When PtPdNi2 (space group P4mm) is calculated with PET-OMat-S (machine-learned potential) (remark: without LO-TO splitting), the ω_max(Γ) is 255 1/cm.
When hafnium(IV) oxide (space group Pbca) is calculated with revPBE (remark: without LO-TO splitting), the ω_max(Γ) is 745 1/cm. Experimentally, HfO2 (monoclinic, P21/c) has a highest zone-centre phonon of 774 cm⁻¹ (highest Raman-active mode, Raman spectroscopy).
We ran DFT (LDA) on C1 Si1 Sn2 (space group P-4m2) (remark: without LO-TO splitting) and found that its ω_max(Γ) is 508 1/cm.
When YAl2 (space group Fd-3m) (-1% biaxial strain in the (001) plane) is calculated with PET-MAD-S 1.6 (machine-learned potential) (remark: without LO-TO splitting), the ω_max(Γ) is 375 1/cm.
When Cd1 S2 Zn1 (space group R3m) is calculated with PET-OMat-S (machine-learned potential) (remark: without LO-TO splitting), the ω_max(Γ) is 309 1/cm.
We ran DFT-PBE on cubic CsO4Cl (space group F-43m) ((001) in-plane biaxial strain of +1.6%) (remark: without LO-TO splitting) and found that its ω_max(Γ) is 1013 1/cm.
We ran MACE-MPA-0 (machine-learned potential) on Ge2 Hf1 N8 Si3 (space group Pm) (remark: without LO-TO splitting) and found that its ω_max(Γ) is 947 1/cm.
When chalcopyrite ZnGeAs2 (space group I-42d) (+1.5% uniaxial strain along [001], other dimensions held) is calculated with DFT (LDA) (remark: without LO-TO splitting), the ω_max(Γ) is 272 1/cm. Experimentally, unstrained ZnGeAs2 (I-42d) has a highest zone-centre phonon of 276 cm⁻¹ (room-temperature micro-Raman).